Compound	Symmetry	Case	lab value	Functional	Volume [Å³/atom]
NaInSe2	R-3m	-	volume 23.79 Å³/atom (diffraction)	PET-MAD-S 1.6+D3(BJ) (machine-learned potential)	23.4
tetragonal TiTaW2	P4mm	-	-	EAM (force field)	16.7
monoclinic ordered Al0.5In0.5N	Cm	-	-	PBE	13.2
trigonal BAl2As3	P3m1	-	-	PBE+D3(BJ)	19.7
monoclinic GaAl2PN2	Cm	-	-	BLYP+D3	14.0
rock-salt BaS	Fm-3m	-1.5% biaxial strain in the (111) plane	unstrained BaS (Fm-3m): volume 32.58 Å³/atom (diffraction)	PET-OMat-S+D3(BJ) (machine-learned potential)	32.1
wurtzite SiC	-	at 6 GPa	SiC (P63mc) at ambient pressure: volume 10.34 Å³/atom (diffraction)	PET-MAD-S 1.6+D3(BJ) (machine-learned potential)	10.0
Li3Au	Fm-3m	+1.5% uniaxial strain along [001]	unstrained Li3Au (Fm-3m): volume 15.64 Å³/atom (diffraction)	r²SCAN	15.3